Computed values

r2SCAN run on Cu3Mo2O9 (space group Pnma) finished: V/N = 13.8 Å³ per atom; vs measured: volume 13.74 Å³/atom (diffraction)
r2SCAN run on CaCu4Sn (space group F-43m) finished: ΔEf = -0.20 eV atom⁻¹